DFT results

In experiments on SmZn2 (Imma), the volume is 21.01 Å³/atom (diffraction). SmZn2 (space group Imma) was studied in r2SCAN, where its volume equals 20.6 Å³ per atom.